DFT results

Cd3PBr2Cl (space group Pm)
functional: r²SCAN
calculated E_g (direct): 1.629 eV

inverse Heusler Fe2CoGe
functional: AM05
net magnetization: 1.24 μB/atom
observed: saturation moment per atom = 1.25 μB (polycrystal, 5 K, SQUID magnetometry at 5 T)

cubic Al1 Nb1 Pt1 (space group #216)
functional: PBEsol
remark: without LO-TO splitting
highest Γ-point phonon frequency: 283 cm-1

CsLiSnBr4Cl2 (space group C2)
functional: rev-vdW-DF2
V/N: 35.8 Å3/atom

GePb5C2 (space group Pmm2)
functional: SCAN+rVV10
V/N: 25.5 Å3/atom

Ga4NP2As (space group Cm), -1.2% biaxial strain in the (001) plane
functional: r²SCAN
minimum optical phonon frequency ω_min at the Γ point (imaginary modes negative): 75.56 cm-1

tetragonal Cd1 Cu2 Zn4 (space group #139)
functional: HSE06
remark: doubtful: it includes the strain energy of another functional's geometry
formation enthalpy: 0.02 eV atom⁻¹

CsKRb2Li4Te4 (space group I4mm), +1.5% biaxial strain in the (001) plane
functional: PBEsol
minimum optical phonon frequency ω_min at the Γ point (imaginary modes negative): 52.84 cm-1
one-third of the trace of the high-frequency dielectric tensor: 4.646
n_∞ (orientational average): 2.155
birefringence Δn (n_e − n_o): -0.093